DFT results

With DFT (LDA), we obtain for GeSi2O6 (C222) (-2.25% uniaxial strain parallel to [001]) a volume of 14.5 Å³/atom.
As measured, Ba2Ti2Fe2As4O (I4/mmm) has a volume of 20.16 Å³/atom (298 K, diffraction). With PET-MAD-S 1.6 (machine-learned potential), we obtain for Ba2Ti2Fe2As4O (I4/mmm) a volume of 19.9 Å³/atom.
With PET-MAD-S 1.6 (machine-learned potential), we obtain for ordered CdTe0.25S0.25Se0.5 (P3m1) (biaxial ε∥ = -3%, (0001) plane) a volume of 28.4 Å³/atom.
Measurements on V3Au (Pm-3m) find a volume of 15.57 Å³/atom (diffraction). Calculations on A15 V3Au with DFT-PBEsol yield a volume of 13.9 Å³/atom.
Calculations on ordered PbS0.5Se0.5 (R-3m) with DFT-PBEsol yield a volume of 27.0 Å³/atom.
With PBE+D3(BJ), we obtain for Ti3ReS4Se4 (P-6m2) a volume of 19.4 Å³/atom.
Calculations on ordered Ge0.75Sn0.25 (P3m1) with PW91 yield a volume of 26.8 Å³/atom.
In the lab, unstrained LiCl (Fm-3m) shows a volume of 17.00 Å³/atom (diffraction). With PET-MAD-S 1.6 (machine-learned potential), we obtain for rock-salt lithium chloride (Fm-3m) (+2% uniaxial strain parallel to [111]) a volume of 17.0 Å³/atom.